DFT results

B1WC predicts that LaMnBiO6 (space group P312, trigonal) (remark: not the ground state) has a calculated band-gap energy of 3.0 eV.

PBEsol predicts that WAl5 (space group R32) (+3.6% uniaxial strain along [1-100]) has a DOS within ~0.2 eV of EF of 0.250 states/eV per atom, a strain energy per atom of 10.25 meV/atom and a uniaxial stress (tension positive) of 5.608 GPa.

PBEsol gives YAuC2 (space group Amm2, orthorhombic) (on the lattice of YRhC2) a DOS within ~0.2 eV of EF of 0.237 states/eV per atom, an average vF of 5.160 10⁵ m/s, a direction-averaged Drude plasma frequency of 3.836 eV and a mean ρ0 × λ over crystal directions of 19.70 10⁻¹⁶ Ω m².

r2SCAN gives 21R-SiC (+2.4% uniaxial strain along [1-100]) a volume per atom of 11 A^3/atom. In the lab, unstrained SiC (P3m1) shows a volume of 10.34 Å³/atom (diffraction).

HSEsol gives HfRuCoSi (space group F-43m, cubic) a total magnetic moment per atom of 0.2 μB per atom.

HSE06 gives Al2Te3 (space group Cc, monoclinic) (at 1 GPa) a calculated band-gap energy of 2.2 eV. Experimentally, Al2Te3 (phase not stated) at ambient pressure has a band gap of 2.4 eV.

r2SCAN predicts that AgSr2Br5 (space group C2/c, monoclinic) has a calculated band-gap energy of 2.8 eV.

r2SCAN gives CaMg2Te3 (space group Cmcm, orthorhombic) a mean nearest-neighbour (NN) distance of calcium for a coordination number of 4 of 3.101 Å.

PET-OMat-S (machine-learned potential) gives SnGe2Si5 (space group Pmm2, orthorhombic) (-2.4% biaxial strain in the (100) plane) (remark: without LO-TO splitting) a highest optical phonon frequency at Γ of 480 cm-1.

HSE06 gives La3Zn2Sn2 (space group Immm, orthorhombic) a DOS within ~0.4 eV of EF of 0.651 states/eV per atom.

HSE06 predicts that Mg2GeO4 (space group Imma) has a calculated band-gap energy of 4.9 eV. Experiment gives Mg2GeO4 (spinel, Fd-3m) an optical gap of 5.1 eV (film, spectroscopic ellipsometry).

LDA predicts that Y6N3S2O (space group C2/m) has a DOS within ~0.4 eV of EF of 0.275 states/eV per atom.